First-principles data

compound & space group & system & theory & result & observed \\
\hline
PbSnSSe & No. 25 & (001) in-plane biaxial strain of -0.75% & DFT-PBE & cell parameter a 4.213 Å; b-axis lattice constant 5.976 Å; length of lattice vector c 4.429 Å; ρ$_{calc}$ 6.506 g/cm^3; average distance from each atom to its closest neighbor 2.874 Å; shortest bond length from S to its first coordination sphere 2.748 Å & - \\
Ni$_2$PdSn & No. 225 & - & DFT-PBE & cell parameter a 6.105 Å; ρ$_{calc}$ 10.00 g/cm^3; average distance from each atom to its closest neighbor 2.643 Å & - \\
ordered Mg$_{0.5}$Zn$_{0.5}$GeO$_3$ & No. 146 & (0001) in-plane biaxial strain of +3% & DFT-PBEsol & cell parameter a 5.119 Å; length of lattice vector c 13.57 Å; ρ$_{calc}$ 5.354 g/cm^3; average distance from each atom to its closest neighbor 1.935 Å; shortest bond length from Zn to its first coordination sphere 2.015 Å; maximum first-shell Zn–neighbour separation r$_{max}$ 2.015 Å & - \\
lanarkite-type Pb$_2$MoO$_5$ & - & uniaxial strain ε = -2% along [010] & DFT-r2SCAN & cell parameter a 14.36 Å; b-axis lattice constant 5.705 Å; length of lattice vector c 7.372 Å; ρ$_{calc}$ 7.069 g/cm^3; average distance from each atom to its closest neighbor 1.973 Å; shortest bond length from O to its first coordination sphere 1.765 Å & Pb2MoO5 (C2/m): a = 14.222, b = 5.785, c = 7.326 Å (single crystal, single-crystal X-ray diffraction, on the paper's own axes); unstrained Pb2MoO5 (C2/m): density = 7.1 g/cm³ (single crystal) \\
LuNi2B2C & I4/mmm & +3.6% biaxial strain in the (110) plane & DFT-PBEsol & cell parameter a 3.466 Å; length of lattice vector c 10.85 Å; ρ$_{calc}$ 8.318 g/cm^3; average distance from each atom to its closest neighbor 1.858 Å; shortest bond length from C to its first coordination sphere 1.516 Å; maximum first-shell C–neighbour separation r$_{max}$ 1.516 Å & unstrained LuNi2B2C (I4/mmm): a = 3.472 Å (298 K) \\
ordered GaP$_{0.5}$Sb$_{0.5}$ & No. 115 & (001) in-plane biaxial strain of +1.5% & DFT-PBEsol & cell parameter a 4.137 Å; length of lattice vector c 5.715 Å; ρ$_{calc}$ 4.960 g/cm^3; average distance from each atom to its closest neighbor 2.474 Å; shortest bond length from Sb to its first coordination sphere 2.603 Å; maximum first-shell Sb–neighbour separation r$_{max}$ 2.603 Å & - \\
γ-InSe & No. 160 & - & PBE+D3(BJ) & cell parameter a 4.037 Å; length of lattice vector c 24.90 Å; ρ$_{calc}$ 5.492 g/cm^3; average distance from each atom to its closest neighbor 2.661 Å; shortest interatomic distance involving In 2.660 Å & a = 4 Å (rhombohedral, X-ray diffraction), density = 5.53 g/cm³ (rhombohedral) \\
Cd5SSe4 & R3m & +3% biaxial strain in the (001) plane & DFT-PBEsol & cell parameter a 4.397 Å; length of lattice vector c 50.94 Å; ρ$_{calc}$ 5.316 g/cm^3; average distance from each atom to its closest neighbor 2.621 Å; shortest bond length from S to its first coordination sphere 2.536 Å; maximum first-shell S–neighbour separation r$_{max}$ 2.619 Å & - \\
Zr$_2$CN & No. 123 & (001) in-plane biaxial strain of +2.4% & DFT-PBE & cell parameter a 3.370 Å; length of lattice vector c 4.604 Å; ρ$_{calc}$ 6.619 g/cm^3; average distance from each atom to its closest neighbor 2.302 Å; shortest bond length from N to its first coordination sphere 2.302 Å; maximum first-shell N–neighbour separation r$_{max}$ 2.383 Å & - \\
LuFe$_2$C & No. 180 & - & DFT-PBE & cell parameter a 4.884 Å; length of lattice vector c 7.253 Å & - \\
CsBe$_3$CoF$_9$ & No. 188 & - & PBE+U & cell parameter a 6.917 Å; length of lattice vector c 9.842 Å & - \\
ordered Sn$_{0.25}$Ge$_{0.75}$ & No. 63 & - & DFT-PBE & cell parameter a 8.470 Å; b-axis lattice constant 11.97 Å; length of lattice vector c 4.243 Å; ρ$_{calc}$ 5.198 g/cm^3; average distance from each atom to its closest neighbor 2.537 Å & - \\
BaTiO$_3$ & No. 38 & (010) in-plane biaxial strain of -1% & DFT-PBEsol & cell parameter a 3.922 Å; b-axis lattice constant 5.709 Å; length of lattice vector c 5.647 Å; ρ$_{calc}$ 6.124 g/cm^3; average distance from each atom to its closest neighbor 2.067 Å; shortest bond length from O to its first coordination sphere 1.875 Å & BaTiO3 (Amm2): a = 3.983, b = 5.675, c = 5.692 Å (neutron diffraction, on the paper's own axes); unstrained BaTiO3 (perovskite, P4mm): density = 6 g/cm³ (approximate) \\
W2MoS6 & - & sheet, +4.8% uniaxial strain along a shortest lattice vector & DFT-PBEsol & cell parameter a 3.295 Å; b-axis lattice constant 16.16 Å; average distance from each atom to its closest neighbor 2.383 Å; out-of-plane distance between the outermost atoms 3.090 Å; shortest bond length from W to its first coordination sphere 2.377 Å; maximum first-shell W–neighbour separation r$_{max}$ 2.425 Å & - \\
ordered Cd$_{0.5}$Zn$_{0.5}$O & No. 156 & - & DFT-PBEsol & cell parameter a 3.385 Å; length of lattice vector c 16.87 Å; ρ$_{calc}$ 6.242 g/cm^3; average distance from each atom to its closest neighbor 2.048 Å & - \\
CoPtCu$_6$ & No. 187 & (0001) in-plane biaxial strain of -1.5% & DFT-PBE & cell parameter a 5.135 Å; length of lattice vector c 4.286 Å; ρ$_{calc}$ 10.78 g/cm^3; average distance from each atom to its closest neighbor 2.544 Å; shortest bond length from Pt to its first coordination sphere 2.567 Å; maximum first-shell Pt–neighbour separation r$_{max}$ 2.621 Å & - \\
Li$_3$TaO$_4$ & No. 139 & - & DFT-PBEsol & cell parameter a 4.086 Å; length of lattice vector c 8.484 Å; ρ$_{calc}$ 6.231 g/cm^3; average distance from each atom to its closest neighbor 2.000 Å & - \\
Ba3ZnP2S & P4/mmm & at 0.5 GPa & DFT-PBE & cell parameter a 4.642 Å; length of lattice vector c 10.88 Å; ρ$_{calc}$ 4.048 g/cm^3; average distance from each atom to its closest neighbor 2.741 Å; shortest bond length from Ba to its first coordination sphere 3.106 Å; maximum first-shell Ba–neighbour separation r$_{max}$ 3.285 Å & - \\
MoGeSi & No. 107 & - & DFT-PBEsol & cell parameter a 3.246 Å; length of lattice vector c 8.011 Å; ρ$_{calc}$ 7.736 g/cm^3; average distance from each atom to its closest neighbor 2.619 Å & - \\
YAl3B2N6 & Cm & - & DFT-PBEsol & cell parameter a 12.12 Å; b-axis lattice constant 2.820 Å; length of lattice vector c 7.891 Å; ρ$_{calc}$ 3.602 g/cm^3; average distance from each atom to its closest neighbor 1.693 Å; lattice parameter β (conventional cell) 109.6 degrees & - \\
HfZr5N6 & P-6m2 & - & DFT-PBE & cell parameter a 3.180 Å; length of lattice vector c 16.44 Å; ρ$_{calc}$ 8.289 g/cm^3; average distance from each atom to its closest neighbor 2.288 Å & - \\
ordered YIn$_{0.5}$Ga$_{0.5}$O$_3$ & No. 146 & pressurized to 8 GPa & DFT-r2SCAN & cell parameter a 5.460 Å; length of lattice vector c 14.26 Å; ρ$_{calc}$ 6.202 g/cm^3; average distance from each atom to its closest neighbor 2.047 Å; shortest bond length from O to its first coordination sphere 1.973 Å; maximum first-shell O–neighbour separation r$_{max}$ 2.364 Å & - \\
Ca$_2$FeTaO$_6$ & No. 11 & - & PBE+U & cell parameter a 5.477 Å; b-axis lattice constant 7.784 Å; length of lattice vector c 5.647 Å; lattice parameter β (conventional cell) 90.20 degrees & - \\
CaCdZnS3 & P3m1 & +1% biaxial strain in the (0001) plane & DFT-PBE & cell parameter a 4.186 Å; length of lattice vector c 10.27 Å; ρ$_{calc}$ 3.346 g/cm^3; average distance from each atom to its closest neighbor 2.492 Å; shortest bond length from Cd to its first coordination sphere 2.556 Å; maximum first-shell Cd–neighbour separation r$_{max}$ 2.564 Å & - \\